First-principles data

r2SCAN predicts that Ir3Ti2Zr (space group P4/mmm) has a nearest neighbours (Ti–Ir) of 2.61 Å and a nearest neighbours (Zr–Ir) of 2.95 Å.
r2SCAN gives Na3TlO2 (space group Pnma) a gap slope with pressure of 27.1 meV/GPa, a calculated gap slope with log volume of -1.14 eV, a calculated least direct gap slope with log volume of -1.47 eV and a hydrostatic bulk modulus of 42.2 GPa.
r2SCAN+rVV10 shifted to the HSE06 gap gives Ag2NaGeF8 (space group P2/m) a refractive index at 589 nm (along b) of 0.56, a refractive index at 589 nm (at 6° from a) of 1.48 and a refractive index at 589 nm (nearly perpendicular to the ab plane) of 1.52.
r2SCAN+rVV10 gives C8H10K2N2Zn (space group C2/c) an energy above hull of 384 meV/atom, a cohesive energy of 4.16 eV/atom and a density of 1.54 g/cm³.
r2SCAN+U predicts that CrCu3F8 (space group C2) has a states at the Fermi level of 0.18 per eV per atom.
r2SCAN+rVV10 predicts that Sb2XeF16 (space group P-1) has a mean Bader charge (Sb) of 3.39 e, a mean Bader charge (Xe) of 3.46 e and a mean Bader charge (F) of -0.64 e.
r2SCAN+rVV10 predicts that HfK2Br5Cl (space group I4mm) has a mean Bader charge (K) of 0.89 e, a mean Bader charge (Hf) of 2.35 e, a mean Bader charge (Br) of -0.68 e and a mean Bader charge (Cl) of -0.71 e.
r2SCAN gives Zr4CS5 (space group C2/m) an absorption of a small sphere in water (400 to 700 nm) of 15 μm²/μm³ and an absorption of a small sphere in water (700 to 1350 nm) of 5.3 μm²/μm³.
HSE06 gives K4MgW3O12 (space group P-1) a calculated least direct gap of 6.42 eV, a calculated band gap with spin-orbit coupling of 6.40 eV and a calculated least direct gap with spin-orbit coupling of 6.42 eV.
r2SCAN gives Cu4Sc3Ge4 (space group Immm) an electrons per atom (filled shells, Sc 3d) of 1.9, a band centre from the Fermi level (filled shells, Sc 3d) of -2.23 eV, an electrons per atom (filled shells, Cu 3d) of 9.7, a band centre from the Fermi level (filled shells, Cu 3d) of -3.64 eV, an electrons per atom (filled shells, Ge 4s) of 1.4 and a band centre from the Fermi level (filled shells, Ge 4s) of -9.30 eV.
r2SCAN gives BiNi4Sc (space group F-43m) a colour CIELAB (L*) of 84, a colour CIELAB (a*) of 0.00, a colour CIELAB (b*) of 1 and a colour CIELAB (C*) of 1.
r2SCAN gives Cd7P10 (space group Fdd2) a volume of 21.9 Å³/atom. In experiments on it, the volume is 21.49 Å³/atom (diffraction).